Computed values

We ran r²SCAN on Mo₂WTa (P2/m) ((001) biaxial strain, ε = +1%) and found that its volume is 16.4 Å³ per atom. We ran PBEsol on β-quartz germanium dioxide and found that its volume is 16.5 Å³ per atom. In experiments on GeO2 (P42/mnm), the volume is 9.26 Å³/atom (diffraction).